Calculated properties

| Crystal | Symmetry | Functional | Remark | Result | measured |
|---|---|---|---|---|---|
| Cu3N | Pm-3m | revPBE+D3 | - | lattice parameter along the a axis 3.768 angstrom | a = 3.807 Å (ReO3 type) |
| BiCu3S3 | P212121 | r2SCANh | - | lattice parameter along the a axis 6.681 angstrom; lattice parameter b 7.785 angstrom; cell parameter along the c axis 10.420 angstrom | a = 6.716, b = 7.723, c = 10.395 Å (diffraction, on the paper's own axes) |
| ordered chalcopyrite ZnSnP2 | - | DFT (PBEsol) | - | lattice parameter along the a axis 5.621 angstrom; cell parameter along the c axis 11.281 angstrom | a = 5.651 Å |
| B20 MnSi | P213 | BLYP | - | lattice parameter along the a axis 4.587 angstrom | a = 4.557 Å (cubic) |
| B2 ScIr | Pm-3m | r2SCAN+D3 | - | lattice parameter along the a axis 3.196 angstrom | a = 3.206 Å (diffraction) |
| tetragonal ZrO2 | - | PBE0 | - | lattice parameter along the a axis 3.590 angstrom; cell parameter along the c axis 5.203 angstrom | a = 5.11 Å (tetragonal, face-centred fluorite-type cell) |
| enargite-type Cu3PS4 | - | DFT (PBE) | - | lattice parameter along the a axis 7.290 angstrom; lattice parameter b 6.350 angstrom; cell parameter along the c axis 6.086 angstrom | a = 7.289, b = 6.334, c = 6.083 Å (single crystal, 296 K, single-crystal XRD, on the paper's own axes) |
| CsErZnSe3 | Cmcm | LAK | - | lattice parameter along the a axis 4.180 angstrom; lattice parameter b 16.116 angstrom; cell parameter along the c axis 11.000 angstrom | a = 4.117, b = 15.816, c = 10.857 Å (153 K, diffraction, on the paper's own axes) |
| BiCdO2Cl | P21/m | r2SCAN+D3 | - | lattice parameter along the a axis 6.048 angstrom; lattice parameter b 4.135 angstrom; cell parameter along the c axis 7.589 angstrom; unit-cell angle β 101.52 degrees | a = 7.588, b = 4.14, c = 6.059 Å (293 K, powder X-ray diffraction, on the paper's own axes) |
| A15 Ti3Ir | Pm-3n | r2SCAN0 | - | lattice parameter along the a axis 4.983 angstrom | a = 5.009 Å (A15) |
| Rh2S3 | Pbcn | HSE06 hybrid DFT | - | lattice parameter along the a axis 8.448 angstrom; lattice parameter b 5.970 angstrom; cell parameter along the c axis 6.134 angstrom | a = 8.462, b = 5.985, c = 6.138 Å (diffraction, on the paper's own axes) |
| BaV2O5(SeO3) | Pnma | HSE06 hybrid DFT | - | lattice parameter along the a axis 14.195 angstrom; lattice parameter b 5.347 angstrom; cell parameter along the c axis 9.151 angstrom | a = 13.929, b = 5.379, c = 8.985 Å (296 K, diffraction, on the paper's own axes) |
| Pb4V2O4(Se2O5)(SeO3)4 | Fdd2 | B3LYP | - | lattice parameter along the a axis 12.359 angstrom; lattice parameter b 26.483 angstrom; cell parameter along the c axis 13.729 angstrom | a = 12.215, b = 25.029, c = 13.015 Å (296 K, diffraction, on the paper's own axes) |
| Cu2CoSnS4 | I-42m | HSE06 hybrid DFT | - | lattice parameter along the a axis 5.418 angstrom; cell parameter along the c axis 10.884 angstrom | a = 5.4, c = 10.796 Å (stannite, powder XRD) |
| OsO4 | C2/c | revPBE | it relaxed far from the starting structure | lattice parameter along the a axis 9.785 angstrom; lattice parameter b 6.559 angstrom; cell parameter along the c axis 14.432 angstrom; unit-cell angle β 128.85 degrees | - |
| β-CdP2 | P43212 | BLYP | - | lattice parameter along the a axis 5.481 angstrom; cell parameter along the c axis 20.316 angstrom | a = 5.29, c = 19.74 Å (tetragonal, ZnP2 type) |